Benchmark for C15 KBi2

Superconducting temperature: calculated: anisotropic Eliashberg theory in PBEsol 3.1 K; isotropic Eliashberg theory in PBEsol 3 K | measured: 3.6 K (C15)
Lattice constant a: calculated: r2SCAN 9.541 Å; PBEsol 9.407 Å; PBE 9.614 Å | measured: 9.501 Å (synchrotron powder XRD); 9.519 Å (cubic)
Band gap: calculated: AM05+SOC 0.00 eV; optB88-vdW 0.00 eV; r2SCAN 0.00 eV; r2SCAN+rVV10 0.00 eV; LDA+SOC 0.00 eV; vdW-DF-cx 0.00 eV; LDA 0.00 eV; rSCAN 0.00 eV; TPSS 0.00 eV; revPBE 0.00 eV; revPBE+D3(BJ) 0.00 eV; PBEsol 0.00 eV; LAK 0.00 eV; PBE 0.00 eV | measured: 0 eV (a metal, no gap)